Calculated properties

According to the study of a magnetic slab (r2SCAN), Co8Se3S13 (space group P1) has a surface enhancement of the magnetic moment of the most magnetic element of 0.00 μ_B.
According to r2SCAN+rVV10, Na2Sr3YCuZn4Si5 (space group R3m) has a compression modulus of 46 GPa.
According to DFT (r2SCAN), GeW2O6 (space group P42/mnm) has a density of 9.40 g cm⁻³, a cohesive energy (E_coh) of 6.07 eV/atom and an electronic DOS g(EF) of 0.077 per eV per atom.
At the derived from HSE06, and from the study of a defect (r2SCAN, against HSE06's band edges) level, a Cr(Sc) center in Sc2MoO6 (space group P42/mnm) shows a Cr acceptor level depth from the VBM or CBM, whichever is closer of 0.51 eV.
According to hybrid DFT (HSE06), Cs2CuAlCl5F (space group P-1) has a calculated energy band gap of 4.8 eV.
At the r2SCAN+rVV10 level, Th3UC4 (space group P4/mmm) shows a formation energy per atom of -0.4 eV/atom.
At the hybrid DFT (HSE06) level, langbeinite-type Rb2Mg2(SO4)3 shows a calculated direct band gap of 7.82 eV.
According to r2SCAN+rVV10, Cs2Nb3F9 (space group C2/m) has a formation energy per atom of -3.1 eV/atom.
At the DFT (r2SCAN) level, the (11-20) surface of Fe6CoGe (space group R-3m) shows a work function φ of 4.8 eV.
At the DFT (r2SCAN) level, NaInH4 (space group Cmcm) shows a modulus of rigidity of 7 GPa and a Young's modulus E of 19 GPa.
At the DFT (r2SCAN) level, CuSO3F (space group C2/m) shows a density of 3.12 g cm⁻³, a signed distance to the hull of all other phases (positive above) of 104 meV/atom and a cohesive energy (E_coh) of 3.96 eV/atom.
According to r2SCAN+rVV10, K2BaO2 (space group P-3m1) has a compression modulus of 44 GPa.
At the r2SCAN+rVV10 level, RbY3Te8 (space group P21/c) shows a compression modulus of 35 GPa.
At the hybrid DFT (HSE06) level, Be5Ge2Si3N10 (space group I-4) shows a B (HSE06) of 230 GPa, a modulus of rigidity from HSE06 of 174 GPa and a HSE06 Young's modulus of 417 GPa.
According to hybrid DFT (HSE06), SnSi2N4 (space group R-3) has a calculated direct band gap of 4.12 eV, a calculated band gap with SOC of 4.01 eV, a density of 4.53 g cm⁻³ and a signed distance to the hull of all other phases (positive above) of 113 meV/atom.
According to DFT (r2SCAN), a (100) slab of LiMgAlNb6O11 (space group P21/m) has an ionization potential (IP) of 4.3 eV.
At the r2SCAN+rVV10 level, ThOs2P2 (space group I4/mmm) shows a magnetic moment of 0.0 μB/atom.
According to r2SCAN+rVV10, SrAgSeF (space group P4/nmm) has a volume of 20 Å^3/atom.
According to DFT (r2SCAN), MgHgGeSiAsP3 (space group P1) has a density of 4.61 g cm⁻³, a signed distance to the hull of all other phases (positive above) of 39 meV/atom and a cohesive energy (E_coh) of 3.22 eV/atom.
At the DFT (r2SCAN) level, a (110) slab of Cu2MgZrO4 (space group Pbcm) shows an ionization potential (IP) of 4.6 eV.
At the DFT (r2SCAN) level, BaLa2ZnO5 (space group I4/mcm) shows a volume of 15 Å^3/atom. In experiments on it, the volume is 15.37 Å³/atom (diffraction).
According to r2SCAN+rVV10, the (010) surface of Sr3PbSe4 (space group Cmcm) has a surface energy per unit area of 0.2 J/m^2.
According to DFT (r2SCAN), SmCo2RuB2 (space group Cmmm) (remark: 4f moments left out) has a maximum local moment m_max of 0.79 μ_B, a magnetization of 0.00 T, a magnitude of the spin polarization at the Fermi level of 0.00 % and an energy of the lowest non-ferromagnetic order relative to the ferromagnetic state of -23.7 meV per magnetic atom.
At the DFT (r2SCAN) level, Mo6ZnGa3N2 (space group R32) shows a volume of 13 Å^3/atom.